Simulation summary

Ga2CO(11-20) surface [R3m], 6.6-Å-thick slab by PBE (remark: doubtful: the gap is so narrow that the bands may be crossed or inverted) → computed lowest direct bandgap 0.278 eV
GaAl4As5 [Imm2], (100) surface, 6.1 Å film by HSE06@PBE → computed lowest direct bandgap 1.219 eV
vacancy-ordered double perovskite Cs2TeCl6 [Fm-3m] by r2SCAN → computed lowest direct bandgap 3.128 eV
alpha-GeSe [Pnma], sheet, 5 ML by GLLB-SC → computed lowest direct bandgap 1.593 eV [expt.: GeSe (Pnma): smallest direct gap = 1.52 eV (nanostructure, 4 layers, diffuse reflectance)]
LiAlO2 (lithium aluminum oxide) [P4_12_12], (001) slab, 9.4-Å-thick slab by HSE06@PBE → computed lowest direct bandgap 5.528 eV
Ge(111) surface, slab thickness 13.3 Å, H-passivated by HSE03 → computed lowest direct bandgap 0.746 eV
CdZnSe2 (cadmium zinc selenide) [P3m1], (11-20) slab, 8.3-Å-thick slab by HSE06@PBE → computed lowest direct bandgap 2.601 eV [expt.: bulk CdZnSe2 (alloy, F-43m): band gap = 2.1 eV (experimental value quoted from Adachi's 2009 compilation)]
HfTiO4 [C2/m], (100) surface, 6.1 Å film by B3LYP → computed lowest direct bandgap 3.755 eV